DFT results

ordered In$_{0.25}$Ga$_{0.25}$Al$_{0.5}$P (P$\bar{4}$2m), ε = -3.6% along [001], all other strain components zero
functional: HSE06@PBE
computed min. direct gap: 2.297 eV

demicheleite-(Br) (bismuth sulfide bromide) (#62), under biaxial strain of +3% in the (100) plane, other dimensions fixed
functional: HSE06@PBE
computed min. direct gap: 2.696 eV
observed: BiSBr (Pnma): smallest direct gap = 2.03 eV (film, photothermal deflection spectroscopy)

Cs<sub>2</sub>HF (#166), +1.2% [0001] uniaxial strain
functional: HSE06@PBE
computed min. direct gap: 4.430 eV

14H-silicon carbide (#156)
functional: PBE+D3
computed min. direct gap: 2.916 eV
observed: SiC (cubic, F-43m): smallest direct gap = 6.0 eV (300 K)

Na<sub>2</sub>GeO<sub>3</sub> (sodium germanate) (#36)
functional: DFT-PBEsol
computed min. direct gap: 3.334 eV

NaSrHfBiO6 (F-43m)
functional: DFT-PBEsol
computed min. direct gap: 1.630 eV

Sc5InN6 (Cmmm), -3% biaxial strain in the (001) plane
functional: DFT-PBEsol
computed min. direct gap: 0.314 eV

WMo3Te8 (Imm2), +1.2% uniaxial strain along [001]
functional: DFT-PBE
computed min. direct gap: 0.992 eV

LaYAl<sub>2</sub>O<sub>6</sub> (#44), +1.5% isotropic strain within the (001) plane
functional: GW (G₀W₀@PBE)
computed min. direct gap: 6.189 eV

cubic CsPbBr3 (Pm-3m)
functional: GW (G₀W₀@PBE)
computed min. direct gap: 2.473 eV

ZnSn2GeO4 (Cm)
functional: DFT-PBEsol
computed min. direct gap: 1.174 eV

wurtzite boron nitride, +1.5% strain along [0001], no Poisson relaxation
functional: GW (G₀W₀@PBE)
computed min. direct gap: 10.07 eV
observed: BN (hexagonal (h-BN), P63/mmc): smallest direct gap = 6.45 eV (film, doped, 300 K, photocurrent excitation spectroscopy)